How well do first-principles methods describe β-Pd2As?

Lattice constant c: measured: 3.583 Å (X-ray diffraction); 3.57 Å (C22, quenched) | calculated: r2SCAN 3.645 Å
Lattice constant a: measured: 6.62 Å (β, Fe2P type (C22)); 6.65 Å (X-ray diffraction); 6.64 Å (β, Fe2P type (C22), single crystal, single-crystal X-ray diffraction) | calculated: r2SCAN 6.683 Å
Band gap: measured: 0 eV (Fe2P type (C22), a metal, no gap) | calculated: PBEsol 0.00 eV; r2SCAN 0.00 eV; r2SCAN+rVV10 0.00 eV
Density: measured: 10.33 g/cm³ (β, Fe2P type (C22), directly measured density) | calculated: r2SCAN+rVV10 10.33 g/cm³; r2SCAN 10.18 g/cm³
Superconducting temperature: measured: 1.7 K (Fe2P type (C22), high-temperature phase); 1.71 K (C22, quenched) | calculated: anisotropic Eliashberg theory in PBEsol 3.2 K; isotropic Eliashberg theory in PBEsol 3.1 K